DFT results

Q: What does r2SCAN meta-GGA give for ordered MoI1.5Cl1.5 (Cc, no. 9)?
A: The net moment is 0.00 μB/atom.

Q: What does r2SCAN meta-GGA give for double perovskite barium indium tantalate?
A: The volume is 14.3 Å³/atom.

Q: What does r2SCAN+U give for MnVO3 (manganese vanadium oxide) (Cmcm, no. 63)?
A: The computed band gap is 2.17 eV.

Task: estimate the r2SCAN meta-GGA result for BaAlSi (barium aluminum silicide) (P-6m2, no. 187).
Answer: density 3.82 g/cm³, energy above competing phases -35 meV/atom, cohesive energy 3.90 eV/atom and states at Fermi level 0.46 per eV per atom

Q: What does r2SCAN+rVV10 give for CsRhP (P63/mmc)?
A: The energy of formation is -0.42 eV/atom.

Task: estimate the r2SCAN+U result for BiCoO(AsO4) (P-1, no. 2).
Answer: energy of formation -1.48 eV/atom

Task: estimate the HSE06 hybrid DFT result for RbBi2F7 (rubidium bismuth fluoride) (C2, no. 5).
Answer: computed band gap 6.69 eV

Q: What does DD-r2SCANH with spin-orbit coupling give for CsP3O8 (P1, no. 1)?
A: The excess of the least direct gap over the band gap by DD-r2SCANH is 0.05 eV.

Q: What does HSE06 hybrid DFT give for yttrium oxytelluride (Y2O2Te) (I4/mmm, no. 139)?
A: The computed band gap is 1.67 eV.

Q: What does r2SCAN meta-GGA give for Sc2Zr2CuP4 (scandium zirconium copper phosphide) (P-6m2, no. 187)?
A: The energy of formation is -1.42 eV/atom.

Q: What does DFT (PBE) give for intermetallic GdPtSn (P-62m, no. 189)?
A: The volume is 22.4 Å³/atom.

Task: estimate the DFT (PBE) result for K2Mn2S3 (P21/m).
Answer: computed least direct gap 1.26 eV

Task: estimate the r2SCAN meta-GGA result for A-site-ordered perovskite CaCu3Cr4O12.
Answer: density 5.57 g/cm³, energy above competing phases 27 meV/atom, cohesive energy 4.99 eV/atom and states at Fermi level 0.58 per eV per atom

Task: estimate the r2SCAN+rVV10 result for PbBi2ZnTe5 (lead bismuth zinc telluride) (R3m, no. 160).
Answer: volume 33.4 Å³/atom

Q: What does r2SCAN+rVV10 give for TlInF2 (thallium indium fluoride) (P2_1/m, no. 11)?
A: The density is 7.42 g/cm³ and the cohesive energy is 3.59 eV/atom.

Task: estimate the r2SCAN meta-GGA result for Ti2NiP2 (titanium nickel phosphide) (P6_3/mmc, no. 194).
Answer: energy of formation -1.15 eV/atom

Q: What does DFT (PBEsol) give for LiCrPb6S2 (P3m1)?
A: The density is 9.37 g/cm³ and the states at Fermi level is 0.38 per eV per atom.

Q: What does r2SCAN+U give for RbFe2F7 (rubidium iron fluoride) (Pmc2_1, no. 26)?
A: The net moment is 0.00 μB/atom.

Task: estimate the r2SCAN meta-GGA result for intermetallic Y7Rh3 (P6_3mc, no. 186).
Answer: volume 26.0 Å³/atom

Task: estimate the r2SCAN meta-GGA result for GdPd3Te4 (Pm-3n).
Answer: net moment 0.00 μB/atom

Q: What does r2SCANh give for RbAu3Se2 (rubidium gold selenide) (P-3m1, no. 164)?
A: The volume is 30.1 Å³/atom.
Experimentally, it has a volume of 28.17 Å³/atom (diffraction).

Task: estimate the r2SCAN meta-GGA result for boric oxide (B2O3) (I2_13, no. 199).
Answer: density 1.49 g/cm³, energy above competing phases 47 meV/atom and cohesive energy 6.68 eV/atom
In experiments on B2O3 (amorphous), the density is 1.85 g/cm³ (annealed glass). In experiments on B2O3 (phase not stated), the cohesive energy is 6.467 eV per atom (heats of formation).

Q: What does r2SCAN meta-GGA give for NaGaTi2O6 (sodium gallium titanium oxide) (Pm, no. 6) (nonmagnetic calculation)?
A: The computed least direct gap is 3.39 eV.

Task: estimate the r2SCAN+rVV10 result for MgPuO2(OH)4·2H2O (P-1, no. 2).
Answer: volume 8.8 Å³/atom

Q: What does r2SCAN meta-GGA give for ScMgSi (scandium magnesium silicide) (I4/mmm, no. 139)?
A: The net moment is 0.00 μB/atom.

Task: estimate the DFT (PBE) result for silver chloroplatinate (Ag2PtCl6) (R-3, no. 148).
Answer: density 4.06 g/cm³, energy above competing phases -63 meV/atom and cohesive energy 2.66 eV/atom

Task: estimate the r2SCAN+rVV10 result for CmBO3 (R-3c, no. 167).
Answer: energy of formation -3.18 eV/atom

Task: estimate the r2SCAN meta-GGA result for PbSnS3 (lead tin sulfide) (P2_1/m, no. 11).
Answer: volume 26.1 Å³/atom

Q: What does DFT (PBE) give for ScIr3B2 (P6/mmm)?
A: The density is 13.15 g/cm³, the cohesive energy is 6.82 eV/atom and the states at Fermi level is 0.24 per eV per atom.

Task: estimate the DFT (PBE) result for Ba2BiNbO6 (barium bismuth niobium oxide) (Cmc2_1, no. 36).
Answer: volume 20.5 Å³/atom

Q: What does r2SCAN meta-GGA give for dirubidium carbonate (Rb2CO3) (P2_1/c, no. 14)?
A: The volume is 18.0 Å³/atom.
In experiments on Rb2CO3 (P21/c), the volume is 17.98 Å³/atom (diffraction).

Q: What does DFT (PBE) give for ZrMoNi2Ga2 (P-62m)?
A: The energy of formation is -0.37 eV/atom.